First-principles data

Formula; Symmetry; Functional; Volume [Å³/atom]; observed
TaBe2; P63/mmc; r2SCAN; 11.5; -
SrNiF6; R-3m, no. 166; PBE; 12.9; volume 12.02 Å³/atom (diffraction)